α-MnS (Fm-3m), at 12 GPa
functional: HSEsol
remark: not the ground state
net magnetic moment μ: 2.38 μ_B/atom

CdSMoO₆, two-dimensional structure
functional: DFT-LDA
electron affinity (EA): 6.15 eV

GaInN₂ (I4̄2d, No. 122)
functional: MACE-MPA-0 (machine-learned potential)
ΔE relative to R3̄m: -367.5 meV/atom

RhCuAl2 (P4/mmm)
functional: MACE-MPA-0 (machine-learned potential)
bulk modulus K: 151 GPa

SnZnN₂ (P6̄m2, No. 187)
functional: rVV10
volume: 15.8 A^3/atom

Hf₅CN₄ (R3̄m, No. 166), -2.4% biaxial strain in the (0001) plane
functional: WC
calculated band gap: 0.00 eV

TiGeSi₂N₄O₂ (P1, No. 1), +1.2% uniaxial strain along [010]
functional: DFT (PBEsol)
largest O–ligand distance in the first coordination shell: 1.801 Å
mean lateral strain ε_lat: -0.378 %

Sc₂GaBN₄ (Pm, No. 6)
functional: DFT (PBE)
volume: 11.8 A^3/atom

Zn₂AsI (P3m1, No. 156)
functional: DFT-LDA
remark: without LO-TO splitting
maximum zone-center phonon frequency (no LO-TO splitting): 273 cm⁻¹

HgZn3S2Se2 (Cm), +1.5% uniaxial strain along [100]
functional: r2SCAN meta-GGA
calculated direct band gap: 0.859 eV

ZrSSe (P3m1, No. 156)
functional: DFT-LDA
G_VRH: 27.34 GPa
aggregate Young's modulus Y (VRH): 66.48 GPa
stiffness matrix element C11: 128.2 GPa
stiffness matrix element C12: 26.75 GPa
stiffness matrix element C13: 9.12 GPa

Al₃PAs₂ (Cc, No. 9)
functional: r2SCAN meta-GGA
remark: doubtful
effective mass of electrons: 0.32 m0

YCe₂O₃ (P3̄m1, No. 164)
functional: SevenNet-0 (machine-learned potential)
bulk modulus K: 167 GPa

LaAs (F-43m)
functional: DFT-LDA
volume: 37.4 A^3/atom
measured: LaAs (Fm-3m): volume 29.09 Å³/atom (diffraction)

Nb₇TaC₈ (P2/m, No. 10), +2% biaxial strain in the (001) plane
functional: DFT-LDA
density of states within about 0.4 eV of the Fermi energy: 0.369 states/eV per atom

Ti₃GeO₈ (Pm, No. 6), +1% uniaxial strain along [010]
functional: DFT (PBEsol)
directional harmonic mean hole mass ⟨1/mh*⟩⁻¹: 2.393 m0
total energy per atom referenced to zero strain: 0.425 meV/atom
tension-positive uniaxial stress: 1.124 GPa

Al₃NiPt (P3m1, No. 156), -1.5% biaxial strain in the (11-20) plane, other dimensions held
functional: optB88-vdW
density of states within about 0.2 eV of the Fermi energy: 0.204 states/eV per atom

NbLiNaO₂ (Cm, No. 8)
functional: PET-OMat-S (machine-learned potential)
volume: 13.0 A^3/atom

Sn₃HfS₂Se₆ (P3m1, No. 156)
functional: PBE+D3(BJ)
effective mass of electrons: 0.49 m0

rock-salt CsCl (Fm-3m), +2% uniaxial strain along [110], other dimensions held
functional: DFT (PBEsol)
remark: without LO-TO splitting
maximum zone-center phonon frequency (no LO-TO splitting): 99 cm⁻¹
measured: CsCl (Pm-3m): highest zone-centre phonon 101 cm⁻¹ (film, far-infrared transmission)

Ga₄NP₃ (P4̄m2, No. 115), +2.25% shear strain between [100] and [001]
functional: rev-vdW-DF2
calculated direct band gap: 0.394 eV

SrHfSe6, sheet
functional: DFT (PBE)
remark: without LO-TO splitting
maximum zone-center phonon frequency (no LO-TO splitting): 204 cm⁻¹

SnInCuO₄ (Pmc2₁, No. 26)
functional: r2SCAN meta-GGA
density of states within about 0.4 eV of the Fermi energy: 0.180 states/eV per atom

In₃BP₂As₂ (Cm, No. 8)
functional: PET-MAD-S 1.6 (machine-learned potential)
wavenumber of the lowest-lying optical phonon at the Brillouin zone centre (negative if imaginary): 47.54 cm⁻¹

NaRbF₂ (R3̄m, No. 166)
functional: DFT (PBEsol)
wavenumber of the lowest-lying optical phonon at the Brillouin zone centre (negative if imaginary): 104.8 cm⁻¹

BeCd₂S₃ (P3m1, No. 156)
functional: LDA (VWN)
effective mass of electrons: 0.17 m0

Al₂AsP (R3m, No. 160)
functional: PBE+D3(BJ)
remark: without LO-TO splitting
maximum zone-center phonon frequency (no LO-TO splitting): 424 cm⁻¹

Al3GaO6 (R-3), R-3 order with 29% unlike pairs
functional: rSCAN
remark: doubtful: it includes the strain energy of another functional's geometry
total-energy difference E − E(ordered R3): 1.294 meV/atom

SiO₂ (R32, No. 155)
functional: DFT-LDA
bulk modulus K: 59 GPa
measured: SiO2 (amorphous, fused quartz): bulk modulus 36.4 GPa (ultrasonic)

Zn₄Pt₆Co₂Si₃ (Cmcm, No. 63)
functional: DFT (PBE)
ΔHf: -0.38 eV/atom

PbZrBa₂O₆ (P4/mmm, No. 123)
functional: MACE-MPA-0 (machine-learned potential)
bulk modulus K: 125 GPa

GeF₂ (P2₁2₁2₁, No. 19), -4.5% biaxial strain in the (100) plane
functional: rev-vdW-DF2
unit-cell parameter a: 4.987 Å
cell length b: 4.971 Å
unit-cell parameter c: 7.589 Å
ρ: 3.905 g/cc
mean nearest-neighbour distance: 1.915 Å
shortest F nearest-neighbour distance: 1.914 Å
measured: GeF2 (P212121): a = 4.682, b = 5.158, c = 8.312 Å (diffraction, on the paper's own axes); unstrained GeF2 (orthorhombic, P212121): density 3.64 g/cm³ (298 K)